Computed values

Compound	Symmetry	System	Functional	Result	measured
D019 Ir3W	P63/mmc	-	r2SCAN	length of lattice vector a 5.508 Å; lattice parameter c 4.398 Å; D_calc 21.86 g/cm³; mean nearest-neighbour (NN) spacing 2.713 Å; shortest interatomic distance 2.712 Å	a = 5.496, c = 4.39 Å (diffraction)
Mg2ZnBN3	P63/mmc	Al substituting for Zn, 1 in 6	r2SCAN	length of lattice vector a 3.456 Å; lattice parameter c 16.38 Å; ⟨d⟩ from the doped site to its 3 NNs 1.872 Å; ΔV/V (per-atom volumes) 0.044 %	-
AlPdIrZr	F-43m	Ta on the Zr site, 1-in-8 replacement	r2SCAN	length of lattice vector a 6.366 Å; ⟨d⟩ from the doped site to its 8 NNs 2.687 Å; ΔV/V (per-atom volumes) -0.502 %	-
brannerite (Ti2UO6)	-	Sc on the Ti site, 1-in-8 replacement	PBEsol	length of lattice vector a 9.969 Å; cell length b 3.737 Å; lattice parameter c 6.804 Å; ⟨d⟩ from the doped site to its 6 NNs 2.070 Å; ΔV/V (per-atom volumes) 0.701 %	-